Calculated properties

DFT (r2SCAN) predicts that ScGaN2 (R-3m) has a computed smallest direct gap of 3.167 eV. DFT (PBEsol) predicts that NaBiO2 (P4mm) has a density of 7.160 g/cm³, a mean distance to the nearest neighbour of 2.237 Å, a lattice constant a of 4.108 Å, a lattice constant c of 3.627 Å and a mean distance from the Na site to its 4 nearest neighbours of 2.275 Å. GFN1-xTB (tight binding) predicts that In5GaN6 (Pmm2) (under biaxial strain of +3% in the (001) plane) has a volume of 16.9 Å³ per atom. DFT-LDA predicts that Y3Ga2Al3N8 (Pm) has a computed smallest direct gap of 1.877 eV. DFT (PBE) gives Ga2ZrWO8 (Amm2) a computed smallest direct gap of 3.264 eV. DFT-LDA predicts that CaLaScO4 (I4mm) has a volume of 13.9 Å³ per atom. DFT (r2SCAN) predicts that SnGa (Aem2) has a volume of 25.4 Å³ per atom. HSEsol gives TiO2 (P3121) a computed band gap of 4.96 eV. Experimentally, TiO2 (phase not stated) has a band gap of 3.2 eV (pure). TPSS predicts that ZrTiO4 (P-4m2) (under 20 GPa) (remark: doubtful) has a mean electron effective mass of 0.96 electron masses. DFT (r2SCAN) gives tetragonal YNbO4 (I41/a) (under 5 GPa) an enthalpy relative to the P-4m2 structure of -223.3 meV/atom. PET-OMat-S (machine-learned potential) predicts that In2Ga4Sb3As3 (P3m1) (remark: without LO-TO splitting) has a highest zone-center phonon frequency of 236 cm⁻¹. PET-OMat-S (machine-learned potential) predicts that La2ScAlO6 (P4/mmm) (under 4 GPa) has a volume of 12.0 Å³ per atom. DFT (PBE) gives In4AlP5 (R3m) (-1.2% biaxial strain in the (10-10) plane) a lattice constant c of 50.23 Å, a density of 4.283 g/cm³, a mean distance to the nearest neighbour of 2.499 Å, a shortest distance from P to its first shell of neighbours of 2.358 Å, a longest distance from P to its first shell of neighbours of 2.572 Å and a strain normal to the (10-10) plane of 0.875 %. PBEsol+U predicts that AgInCr2O8 (I-4) (remark: doubtful) has a computed smallest direct gap of 0.565 eV. DFT (PBE) predicts that YFe2BGe (Cmcm) has a formation energy of -0.37 eV per atom. HSE06@PBE predicts that a sheet of Sn4S3Se has a computed smallest direct gap of 1.389 eV. DFT-LDA gives Co3Zn2 (R-3m) (nonmagnetic calculation) a density of states within about 0.4 eV of the Fermi level of 1.552 states/eV per atom. WC gives a sheet of In2ClBr (strained +2% along both in-plane axes) a mean electron effective mass of 0.34 electron masses. MACE-MPA-0 (machine-learned potential) predicts that GaCu3 (Pm-3m) has a volume of 12.7 Å³ per atom. DFT (PBE) predicts that orthorhombic LaScO3 (Pnma) (under biaxial strain of +1% in the (001) plane) has a mean electron effective mass of 1.28 electron masses. DFT (PBEsol) gives Li2TaNbO6 (R3) (under biaxial strain of +2% in the (0001) plane) a strain normal to the (0001) plane of -1.137 %. DFT-LDA gives a sheet of InGaTe2 a mean distance to the nearest neighbour of 2.641 Å, a height between the outermost atoms of 5.226 Å, a lattice constant a of 4.106 Å and a mean distance from the Te site to its 3 nearest neighbours of 2.721 Å. hybrid DFT (HSE06) predicts that a sheet of GeSe (uniaxial strain of +2% in the sheet plane, transverse to the shortest primitive vector) has a computed band gap of 1.25 eV. DFT (PBEsol) gives W2MnB2 (P4/mbm) a net magnetic moment of 0.39 μB per atom. PET-OMat-S (machine-learned potential) predicts that MnFeCoSn (F-43m) has a volume of 13.2 Å³ per atom. rev-vdW-DF2 gives Pt3In2 (P63/mmc) (-0.75% uniaxial strain along [0001]) a computed band gap of 0.00 eV. When unstrained Pt3In2 (P63/mmc) is measured, the band gap is 0 eV (a metal, no gap). DFT (PBE) gives Al7CCl12 (R-3) (under 8 GPa) a volume of 18.0 Å³ per atom. DFT (r2SCAN) predicts that NbMnFe4 (P-6m2) has a net magnetic moment of 1.93 μB per atom. GFN1-xTB (tight binding) predicts that Ti2TaVC4 (C2/m) (remark: without LO-TO splitting) has a highest zone-center phonon frequency of 754 cm⁻¹. PET-OMat-S (machine-learned potential) gives YSc6N7 (R-3m) a bulk modulus of 187 GPa. DFT (PBE) gives HfZrTiN3 (C2/m) (under biaxial strain of +0.5% in the (001) plane) a computed band gap of 0.00 eV. HSE06@PBE predicts that LaYO3 (P3m1) (under biaxial strain of +2.4% in the (0001) plane) has a computed band gap of 5.66 eV.